{"formula": "anatase TiO2", "sg": "I41/amd", "case": "V substituting for Ti, under +0.75% of biaxial strain in the (001) plane, 10% V", "xc": "DFT (PBEsol)", "computed maximum bandgap in the neighbourhood of the Fermi energy [eV]": 1.626, "computed E_gap (HOMO-LUMO) [eV]": 0.032, "experiment": "undoped TiO2 (anatase, I41/amd): band gap 3.2 eV"}
{"formula": "AlInO3", "sg": "Imma, No. 74", "case": "nitrogen substituting for oxygen (N_O) (3-fold site), 8.33% N", "xc": "DFT (PBE)", "computed maximum bandgap in the neighbourhood of the Fermi energy [eV]": 0.987, "computed E_gap (HOMO-LUMO) [eV]": 0.987}
{"formula": "CuAu-ordered GaAlN2", "sg": "P-4m2", "xc": "DFT (PBEsol)", "computed maximum bandgap in the neighbourhood of the Fermi energy [eV]": 2.800, "computed E_gap (HOMO-LUMO) [eV]": 2.800}
{"formula": "AlGa3O6", "sg": "R3, No. 146", "case": "germanium substituting for gallium (Ge_Ga) (site 2 of 3), 4.76% Ge", "xc": "r2SCAN meta-GGA", "computed maximum bandgap in the neighbourhood of the Fermi energy [eV]": 3.985, "computed E_gap (HOMO-LUMO) [eV]": 0.000, "experiment": "Al0.5Ga1.5O3 (alloy, monoclinic beta, C2/m): band gap 5.15 eV (film, XPS energy loss onset)"}
{"formula": "HfZrO4", "sg": "P-4m2", "case": "neutral Zr interstitial, 24-atom cell", "xc": "HSE06 hybrid DFT", "computed maximum bandgap in the neighbourhood of the Fermi energy [eV]": 2.835, "computed E_gap (HOMO-LUMO) [eV]": 1.654}
{"formula": "GeSi7", "sg": "Pm, No. 6", "case": "phosphorus substituting for silicon (P_Si) (site 6 of 14), 7.14% P", "xc": "r2SCAN meta-GGA", "computed maximum bandgap in the neighbourhood of the Fermi energy [eV]": 0.354, "computed E_gap (HOMO-LUMO) [eV]": 0.000}
{"formula": "InGaPAs", "sg": "P1", "xc": "r2SCAN+D3(BJ)", "computed maximum bandgap in the neighbourhood of the Fermi energy [eV]": 0.557, "computed E_gap (HOMO-LUMO) [eV]": 0.557}
{"formula": "Pb3Se2Te", "sg": "C2/m", "case": "I substituting for Se, 1 in 10", "xc": "DFT (PBE)", "computed maximum bandgap in the neighbourhood of the Fermi energy [eV]": 0.511, "computed E_gap (HOMO-LUMO) [eV]": 0.000}
{"formula": "MoSTe", "sg": "Cm, No. 8", "xc": "PBE0@PBE", "computed maximum bandgap in the neighbourhood of the Fermi energy [eV]": 1.854, "computed E_gap (HOMO-LUMO) [eV]": 1.854}
{"formula": "HgS2Zn", "sg": "P3m1, No. 156", "xc": "PBE0", "computed maximum bandgap in the neighbourhood of the Fermi energy [eV]": 2.365, "computed E_gap (HOMO-LUMO) [eV]": 2.365}
{"formula": "Ga6Te3SeS2", "case": "neutral S vacancy in a sheet, 36-atom cell", "xc": "DFT (PBEsol)", "computed maximum bandgap in the neighbourhood of the Fermi energy [eV]": 0.516, "computed E_gap (HOMO-LUMO) [eV]": 0.516}
{"formula": "CdS5Zn4", "sg": "R3m, No. 160", "case": "nitrogen substituting for sulfur (N_S) (site 2 of 5), 20% N", "xc": "DFT-LDA", "remark": "doubtful: the moment doesn't fit the electron count, so bands are partly filled on this k-mesh", "computed maximum bandgap in the neighbourhood of the Fermi energy [eV]": 0.778, "computed E_gap (HOMO-LUMO) [eV]": 0.000, "experiment": "CdS5Zn4 (alloy, F-43m): band gap 3.25 eV (film, 190 nm, optical absorption)"}
{"formula": "Ba2HfO6Zr", "sg": "P4/mmm, No. 123", "case": "fluorine substituting for oxygen (F_O) (next to 1 Hf and 1 Zr), 8.33% F", "xc": "DFT (PBEsol)", "computed maximum bandgap in the neighbourhood of the Fermi energy [eV]": 3.372, "computed E_gap (HOMO-LUMO) [eV]": 0.000}
{"formula": "Al2B2GaN5", "sg": "R3m, No. 160", "xc": "DFT (PBEsol)", "computed maximum bandgap in the neighbourhood of the Fermi energy [eV]": 2.421, "computed E_gap (HOMO-LUMO) [eV]": 2.421}
{"formula": "SiGe", "sg": "P3m1", "case": "neutral Si vacancy (site 2 of 4), 32-atom cell", "xc": "PBEsol0", "remark": "doubtful: the cell, or its vacuum, may be too small for this result", "computed maximum bandgap in the neighbourhood of the Fermi energy [eV]": 1.157, "computed E_gap (HOMO-LUMO) [eV]": 1.157, "experiment": "Si0.5Ge0.5 (alloy, amorphous): optical gap 1.45 eV (film, hydrogenated a-Si,Ge:H, about 50 at.% Ge, glow discharge, Tauc plot)"}
{"formula": "Al2PSb", "sg": "P-4m2, No. 115", "case": "silicon substituting for antimony (Si_Sb), 1 in 8", "xc": "r2SCAN+SOC", "computed maximum bandgap in the neighbourhood of the Fermi energy [eV]": 0.557, "computed E_gap (HOMO-LUMO) [eV]": 0.000}
{"formula": "Mg2CoO4", "sg": "Fd-3m", "case": "neutral Mg vacancy, 28-atom cell", "xc": "DFT (PBE)", "computed maximum bandgap in the neighbourhood of the Fermi energy [eV]": 0.241}
{"formula": "Al2AsSb", "sg": "P-4m2, No. 115", "case": "neutral antimony on the arsenic site (Sb_As), 32-atom cell", "xc": "HSE06@PBE", "computed maximum bandgap in the neighbourhood of the Fermi energy [eV]": 1.785, "computed E_gap (HOMO-LUMO) [eV]": 1.785}
{"formula": "GeSb2Se2Te2", "case": "neutral missing selenium atom (V_Se) (next to 3 Sb) in a sheet, 28-atom cell", "xc": "HSE06 hybrid DFT", "computed maximum bandgap in the neighbourhood of the Fermi energy [eV]": 0.401, "computed E_gap (HOMO-LUMO) [eV]": 0.401}
{"formula": "Na2SeO4 (sodium selenate)", "sg": "Fddd, No. 70", "case": "neutral missing oxygen atom (V_O), 28-atom cell", "xc": "DFT-LDA", "computed maximum bandgap in the neighbourhood of the Fermi energy [eV]": 2.925, "computed E_gap (HOMO-LUMO) [eV]": 2.925}
{"formula": "S2SeZn3", "sg": "Cm, No. 8", "xc": "DFT (PBEsol)", "computed maximum bandgap in the neighbourhood of the Fermi energy [eV]": 1.475, "computed E_gap (HOMO-LUMO) [eV]": 1.475}
{"formula": "Ge3Si", "sg": "R-3m", "case": "neutral Ge-on-Si antisite, under +1% of biaxial strain in the (0001) plane ({111} on the underlying cubic axes), 32-atom cell", "xc": "HSE06@PBE", "computed maximum bandgap in the neighbourhood of the Fermi energy [eV]": 0.478, "computed E_gap (HOMO-LUMO) [eV]": 0.478}
{"formula": "Y2ScGaN4", "sg": "R-3m", "case": "Ca substituting for Y, 1 in 8", "xc": "DFT (PBEsol)", "computed maximum bandgap in the neighbourhood of the Fermi energy [eV]": 0.621, "computed E_gap (HOMO-LUMO) [eV]": 0.000}
{"formula": "TiSnS4", "sg": "P3m1", "case": "In substituting for Sn, 1 in 4", "xc": "PBE0", "computed maximum bandgap in the neighbourhood of the Fermi energy [eV]": 0.806, "computed E_gap (HOMO-LUMO) [eV]": 0.000}